First-principles data

## TiTaNbC3 [P3m1], P atom occupying a C lattice site (next to 3 Ta and 3 Ti), 8.33% P-doped
PBEsol results
mean density of states in a window of roughly ±0.4 eV centred on E_F: 0.339 states/eV per atom

## tetragonal tungsten silicide [I4/mmm]
LDA results
mean atomic volume: 13.2 Å3/atom
observed: volume = 13.48 Å³/atom (diffraction)

## Sb2Ge3O9 [P6_3/m], 2D form, 2 ML
rev-vdW-DF2 results
average electron effective mass: 1.78 m0

## K6MnSe4 [P6_3mc], neutral Se vacancy (7-fold site), simulation box of 44 atoms
PBE results
calculated largest eigenvalue gap in the neighborhood of the Fermi level: 0.922 eV
calculated ε(lowest unoccupied) − ε(highest occupied): 0.000 eV

## hexagonal cadmium(II) telluride(11-20) surface, film 11.7 angstroms in thickness
BLYP results
electron affinity (EA): 3.78 eV
observed: CdTe (zinc blende, F-43m): electron affinity = 4.28 eV (300 K)

## InGa2Al3P6 [Pm], Ge substituting for Ga (site 2 of 2), 1 in 4
PBEsol results
remark: doubtful
substitution energy: 1.47 eV

## ordered CdS0.6Se0.4 [Cm], P atom occupying a Se lattice site (site 1 of 2), on 1 of 6 sublattice sites
r²SCAN results
remark: doubtful: the moment doesn't fit the electron count, so bands are partly filled on this k-mesh
total magnetic moment per cell: 0.556 μB
largest atomic spin magnetic moment: 0.116 μB

## Bi2O3 [R-3c], (0001) surface, 4.6 Å film
PBEsol results
avg. NN distance r_NN: 2.165 Å
distance between the top and bottom atomic planes of the slab: 3.871 Å
minimum interatomic distance: 2.139 Å

## TiTa2NbC4 [Cmmm]
LAK results
remark: doubtful: it includes the strain energy of another functional's geometry
ΔE_f: -0.74 eV atom⁻¹

## lanthanum nickel borocarbide (LaNi2B2C) [I4/mmm], neutral B vacancy, relative to the pure elements, supercell of 30 atoms
PBEsol results
formation energy E_f: 3.09 eV

## SnBiSbTe4 [P21/m], sheet, 1 layer
LDA results
ΔE_f: -0.15 eV atom⁻¹

## Pd4ZnAl [Pmn21]
PBEsol results
bulk modulus B: 180 GPa

## LuSiGeNbO8 [I-4m2]
PBE results
D_calc: 5.933 g cm⁻³
avg. NN distance r_NN: 1.776 Å
cell length a: 6.740 Å
cell length c: 6.120 Å
avg. distance from Si to its 4 NNs: 1.641 Å
avg. distance from Ge to its 4 NNs: 1.766 Å

## ordered AlSe0.75S0.25 [P3m1]
HSE06 results
calculated largest eigenvalue gap in the neighborhood of the Fermi level: 1.863 eV
calculated ε(lowest unoccupied) − ε(highest occupied): 1.863 eV

## SnGe2 [P3m1]
PBE results
cell length a: 4.289 Å
cell length c: 10.52 Å

## Al2B4PN5 [C222]
PBEsol results
remark: doubtful
average electron effective mass: 0.39 m0

## 1T-chromium ditelluride
LDA results
mean density of states in a window of roughly ±0.2 eV centred on E_F: 0.540 states/eV per atom
mean carrier speed at the Fermi energy: 4.807 10⁵ m/s
DOS spin polarization near E_F: 54.61 %
largest atomic spin magnetic moment: 2.561 μB

## Si2GeC [P-4m2]
RPBE results
remark: doubtful: it includes the strain energy of another functional's geometry
mixing energy relative to SiC and SiGe in the F-43m structure: 432.1 meV atom⁻¹

## ScAuGe [P63mc], (11-20) surface, 4.4 Å film
PBEsol results
remark: doubtful: it includes the strain energy of another functional's geometry
surface energy per unit area: 1.39 J m⁻²

## Hf5ZrN6 [P-6m2], neutral N vacancy (site 2 of 3), simulation box of 48 atoms
r²SCAN results
mean density of states in a window of roughly ±0.4 eV centred on E_F: 0.254 states/eV per atom

## delafossite LuAgO2, Pb atom occupying an Ag lattice site, on 1 of 7 sublattice sites
r²SCAN results
total magnetic moment per cell: 1 μB
largest atomic spin magnetic moment: 0.219 μB

## magnesium metasilicate (MgSiO3) [C2/m], (100) surface plane, film 15.5 angstroms in thickness
LDA results
remark: doubtful: it includes the strain energy of another functional's geometry
surface energy per unit area: 1.66 J m⁻²

## FeCo2 [P-6m2], (11-20) surface, 4.9 Å film
PBEsol results
work function φ: 4.39 eV

## ordered Sc0.75Ga0.25N [P4/mmm], neutral N vacancy (next to 4 Ga and 2 Sc), relative to the pure elements, supercell of 32 atoms
PBEsol results
formation energy E_f: 1.88 eV

## indium(II) sulfide (InS) [P-6m2], neutral S-on-In antisite (site 1 of 2), simulation box of 32 atoms
PBE+D3(BJ) results
remark: doubtful: the moment doesn't fit the electron count, so bands are partly filled on this k-mesh
total magnetic moment per cell: 0.616 μB
largest atomic spin magnetic moment: 0.197 μB

## wurtzite InSb [P63mc], (11-20) surface, 9.2 Å film
WC results
calculated bandgap: 1.08 eV
observed: bulk InSb (zinc blende, F-43m): band gap = 0.23 eV (literature experimental data extrapolated to 0 K)

## Mn3Fe5 [Im-3m]
PBEsol results
mean density of states in a window of roughly ±0.4 eV centred on E_F: 1.269 states/eV per atom
DOS spin polarization near E_F: 52.17 %
largest atomic spin magnetic moment: 2.101 μB

## CoNiAl2(110) surface [P4/mmm], film 6.0 angstroms in thickness
PBE results
remark: doubtful: it includes the strain energy of another functional's geometry
surface energy per unit area: 1.80 J m⁻²

## ScGaO3 [C2/m]
MACE-MPA-0+D3(BJ) (machine-learned potential) results
bulk modulus B: 154 GPa

## Hf2Ti4SiGeO16 [I222]
revTPSS results
remark: doubtful: it includes the strain energy of another functional's geometry
ΔE_f: -2.87 eV atom⁻¹

## TaNb2P3 [P-6m2], Hf atom occupying a Nb lattice site, on 1 of 8 sublattice sites
PBE results
cell length a: 3.339 Å
cell length c: 10.05 Å
⟨d_NN⟩ (dopant site, 6-fold coordination): 2.593 Å
relative variation of the volume per atom: 1.061 %

## W2Mo2S5Se3 [Cm], 2D form, 2 ML
r²SCAN+D3(BJ) results
remark: doubtful
VBM depth below vacuum: 5.18 eV